[HSE06 hybrid DFT] GeO2 (space group Ama2), In substituting for Ge, 1 in 12: calculated widest gap near the Fermi level = 3.007 eV, calculated gap between filled and empty levels = 2.021 eV, net spin moment of the cell = 1 μB, largest spin moment on one atom = 0.806 μB [experiment: undoped GeO2 (rutile, P42/mnm): band gap = 4.68 eV (10 K, optical absorption)]